Simulation summary

SnPd3 [Fm-3m, #225]
functional: PET-OMat-S (machine-learned potential)
volume per atom: 16.5 A^3/atom
lab value: SnPd3 (Pm-3m): volume 15.61 Å³/atom (diffraction)

osmium tetraphosphide [C222_1, #20]
functional: BLYP
volume per atom: 17.0 A^3/atom

LiSr2AuO4 [P4/mmm]
functional: DFT-HSE06
volume per atom: 13.9 A^3/atom

ZnRhCa2O6 [C2/m, #12], at 5 GPa
functional: DFT-PBEsol
volume per atom: 11.1 A^3/atom